Computed values

ordered PdGe0.5Si0.5 (Pmc21), +1.5% (001) biaxial strain by rev-vdW-DF2 => density of states within about 0.2 eV of the Fermi level 0.259 states/eV per atom
In4NPSb2 (R3m), P = 1 GPa by DFT-r2SCAN => density of states within about 0.2 eV of the Fermi level 0.126 states/eV per atom
YNi2Si2 (I4/mmm) by DFT-PBEsol => density of states within about 0.2 eV of the Fermi level 0.617 states/eV per atom
CoFe (Cmmm), +3% axial strain in the [100] direction by WC => density of states within about 0.2 eV of the Fermi level 0.913 states/eV per atom, mean Fermi velocity 3.632 10⁵ m/s, spin polarisation near the Fermi level -60.90 %, largest spin moment on one atom 2.589 μB [lab value: unstrained Fe0.5Co0.5 (alloy): ordered moment = 2.9 μB (for Fe, neutron diffraction)]
hexagonal molybdenum phosphide, uniaxially strained by -3% along [11-20], zero transverse strain by DFT (LDA) => density of states within about 0.2 eV of the Fermi level 0.352 states/eV per atom, mean Fermi velocity 6.726 10⁵ m/s, energy relative to the unstrained cell 15.83 meV/atom, uniaxial stress, positive in tension -12.40 GPa
LaHg2 (P6/mmm) by PBEsol+SOC => density of states within about 0.2 eV of the Fermi level 0.687 states/eV per atom, mean Fermi velocity 5.347 10⁵ m/s
NbWGe2Si2 (Cm), +2% biaxial strain parallel to (001), zero out-of-plane strain by revPBE => density of states within about 0.2 eV of the Fermi level 0.275 states/eV per atom
LiMg2Pt (Fm-3m), -1% (001) biaxial strain by DFT-PBE => density of states within about 0.2 eV of the Fermi level 0.370 states/eV per atom, mean Fermi velocity 8.136 10⁵ m/s, energy relative to the unstrained cell 0.689 meV/atom, mean in-plane stress, positive in tension -0.745 GPa
PbWS3Se (P3m1), P = 3 GPa by DFT-r2SCAN => density of states within about 0.2 eV of the Fermi level 0.562 states/eV per atom
A15 Zr3Au (Pm-3n) by optB88-vdW => density of states within about 0.2 eV of the Fermi level 1.128 states/eV per atom
ZrZn2Ga (P4/mmm) by DFT-PBEsol => density of states within about 0.2 eV of the Fermi level 0.311 states/eV per atom, mean Fermi velocity 6.312 10⁵ m/s, shear modulus (Hill average) 74.14 GPa, Young's modulus (Hill average) 183.1 GPa, elastic constant C11 199.8 GPa, elastic constant C12 83.64 GPa
Ag3Cu3Bi2 (Pmm2), -3% (001) biaxial strain by vdW-DF-cx => density of states within about 0.2 eV of the Fermi level 0.386 states/eV per atom, energy relative to the unstrained cell 5.700 meV/atom, mean in-plane stress, positive in tension -2.130 GPa
ZrNbGe2Si2 (C2) by DFT-PBEsol => density of states within about 0.2 eV of the Fermi level 0.251 states/eV per atom
W3Ag (P2/m), P = 5 GPa by DFT-PBE => density of states within about 0.2 eV of the Fermi level 0.644 states/eV per atom
hcp ruthenium (P63/mmc) by DFT-PBEsol (remark: doubtful) => density of states within about 0.2 eV of the Fermi level 0.771 states/eV per atom
KMnP (P4/nmm), +3% (001) biaxial strain by DFT-PBE (remark: not the ground state) => density of states within about 0.2 eV of the Fermi level 0.859 states/eV per atom, spin polarisation near the Fermi level -54.18 %, largest spin moment on one atom 1.697 μB, energy relative to the unstrained cell 10.65 meV/atom, mean in-plane stress, positive in tension 2.148 GPa [lab value: unstrained KMnP (P4/nmm): ordered moment = 3.96 μB (powder, for Mn, 12 K, neutron diffraction)]
ZrAlB4 (Pmmm), +2% biaxial strain parallel to (001), zero out-of-plane strain by DFT-PBE => density of states within about 0.2 eV of the Fermi level 0.186 states/eV per atom, energy relative to the unstrained cell 11.31 meV/atom, mean in-plane stress, positive in tension 9.313 GPa
MoNbS4 (Cmmm) by DFT-PBE => density of states within about 0.2 eV of the Fermi level 0.706 states/eV per atom
InAsS4, freestanding sheet, ε_biax = +1% in plane by DFT-PBEsol (remark: doubtful: the average over energy may be far from the value at the Fermi level itself, and can even change the other way) => density of states within about 0.2 eV of the Fermi level 0.411 states/eV per atom
MnCo7 (Pmm2) by DFT (LDA) (remark: doubtful) => density of states within about 0.2 eV of the Fermi level 1.206 states/eV per atom, spin polarisation near the Fermi level -16.07 %, largest spin moment on one atom 1.561 μB
AuAl2Bi2 (C2/c), +1% axial strain in the [001] direction by DFT-PBEsol => density of states within about 0.2 eV of the Fermi level 0.368 states/eV per atom, energy relative to the unstrained cell 0.777 meV/atom, uniaxial stress, positive in tension 0.744 GPa
1T-platinum ditelluride, -0.5% (10-10) biaxial strain by DFT-PBE => density of states within about 0.2 eV of the Fermi level 0.414 states/eV per atom, mean Fermi velocity 5.328 10⁵ m/s, energy relative to the unstrained cell 0.399 meV/atom, mean in-plane stress, positive in tension -0.448 GPa
CoRhNiAl3 (P3m1) by WC => density of states within about 0.2 eV of the Fermi level 0.629 states/eV per atom, spin polarisation near the Fermi level -3.29 %, largest spin moment on one atom 0.340 μB
W3Mo5 (C2/m) by DFT-PBEsol => density of states within about 0.2 eV of the Fermi level 0.520 states/eV per atom